DFT results

We ran DFT (PBEsol) on tetragonal BeSeO$_4$ (I$\bar{4}$) and found that its static dielectric constant ε$_0$ is 5.0.
When trigonal CsTaTeO$_6$ (P312) is calculated with DFT (PBEsol), the static dielectric constant ε$_0$ is 9.5.
We ran DFT (PBEsol) on rhombohedral Ba$_2$AuAs (R$\bar{3}$m) (remark: doubtful) and found that its static dielectric constant ε$_0$ is 21.2.
When rhombohedral CaTiO$_3$ (R$\bar{3}$) (in the CaZrO$_3$ lattice) is calculated with DFT (PBEsol), the static dielectric constant ε$_0$ is 29.5. Experiment gives unstrained CaTiO3 (Pnma) a static permittivity of 175 (ceramic, microwave frequency).
We ran r2SCAN meta-GGA on tetragonal SrCu$_2$SiS$_4$ (I$\bar{4}$2m) (+2.4% equibiaxial strain in (001)) and found that its static dielectric constant ε$_0$ is 10.7.
We ran DFT (PBEsol) on monoclinic BaHOAt (C2/m) and found that its static dielectric constant ε$_0$ is 8.0.
We ran DFT (PBEsol) on triclinic MgGaAlSeSTe$_2$ (P1) and found that its static dielectric constant ε$_0$ is 10.1.
We ran DFT (PBEsol) on cubic Ca$_2$AlAsO$_6$ (Fm$\bar{3}$m) (in the Sr$_2$AlAsO$_6$ lattice) and found that its static dielectric constant ε$_0$ is 65.8.
When tetragonal Sr$_2$SiO$_4$ (I4/mmm) is calculated with DFT (PBEsol), the static dielectric constant ε$_0$ is 16.1.
We ran r2SCAN meta-GGA on rhombohedral Ag$_2$CaGeCl$_6$ (R3) and found that its static dielectric constant ε$_0$ is 19.9.
When orthorhombic ScCuSnS$_3$ (Ama2) is calculated with DFT (PBEsol) (remark: doubtful), the static dielectric constant ε$_0$ is 63.2.
When rhombohedral KScSe$_2$ (R$\bar{3}$m) (in the KScS$_2$ lattice) is calculated with r2SCAN meta-GGA, the static dielectric constant ε$_0$ is 11.7.
We ran DFT (PBEsol) on Al5PAs3Sb (R3m) (remark: doubtful) and found that its static dielectric constant ε$_0$ is 11.9.
When cubic BTaO$_4$ (F$\bar{4}$3m) is calculated with DFT (PBEsol), the static dielectric constant ε$_0$ is 4.8.
We ran r2SCAN meta-GGA on monoclinic BaGeAs$_2$O$_8$ (C2/m) (-3% biaxial strain in (001), no Poisson relaxation) and found that its static dielectric constant ε$_0$ is 8.8.
When Na2Sb2STe2Se (P1) is calculated with r2SCAN meta-GGA (remark: doubtful), the static dielectric constant ε$_0$ is 22.9.
We ran DFT (PBEsol) on NiAs-type BaO (uniaxial [1$\bar{1}$00] strain of -2.4%) and found that its static dielectric constant ε$_0$ is 25.8. In the lab, unstrained BaO (Fm-3m) shows a static permittivity of 34 (dielectric measurement up to radio frequencies).
We ran DFT (PBEsol) on cubic Ba$_2$AuP (Fm$\bar{3}$m) (-1.5% equibiaxial strain in (111)) (remark: doubtful) and found that its static dielectric constant ε$_0$ is 37.8.
When orthorhombic ordered Mg$_{0.25}$Cd$_{0.75}$F$_2$ (Immm) is calculated with r2SCAN+D4, the static dielectric constant ε$_0$ is 7.0.
We ran r2SCAN meta-GGA on K2AlTlTe4 (I-42m) (remark: doubtful) and found that its static dielectric constant ε$_0$ is 11.6.
When SbScO3 (R3m) is calculated with r2SCAN meta-GGA, the static dielectric constant ε$_0$ is 11.6.
When triclinic LiCuInAlTeS$_3$ (P1) is calculated with DFT (PBEsol) (remark: doubtful), the static dielectric constant ε$_0$ is 9.9.
We ran DFT (PBEsol) on HfSi5C6 (R3) (-1.5% biaxial strain in the (0001) plane) and found that its static dielectric constant ε$_0$ is 13.8.
We ran DFT (PBEsol) on SiTeS (I212121) (remark: doubtful) and found that its static dielectric constant ε$_0$ is 10.1.
We ran r2SCAN meta-GGA on orthorhombic SrYAgTe$_3$ (Cmcm) and found that its static dielectric constant ε$_0$ is 17.3.
When rhombohedral Na$_2$TaBiO$_6$ (R3) (+1.6% equibiaxial strain in (0001)) is calculated with DFT (PBEsol), the static dielectric constant ε$_0$ is 68.1.
When trigonal AgSnGaF$_6$ (P3) is calculated with r2SCAN meta-GGA, the static dielectric constant ε$_0$ is 27.0.
When orthorhombic InAl$_3$PAs$_3$ (Pmm2) is calculated with r2SCAN+D3(BJ)-ATM, the static dielectric constant ε$_0$ is 10.9.
When tetragonal Ca$_2$OTe (P4/nmm) is calculated with DFT (PBEsol), the static dielectric constant ε$_0$ is 14.3.
When monoclinic GaBP$_2$ (Cm) is calculated with r2SCAN+D3(BJ), the static dielectric constant ε$_0$ is 10.6.
We ran r2SCAN meta-GGA on Na4AuBr2Cl (P2/m) and found that its static dielectric constant ε$_0$ is 6.9.
We ran r2SCAN meta-GGA on SrCaCl2Br2 (P-1) and found that its static dielectric constant ε$_0$ is 6.4.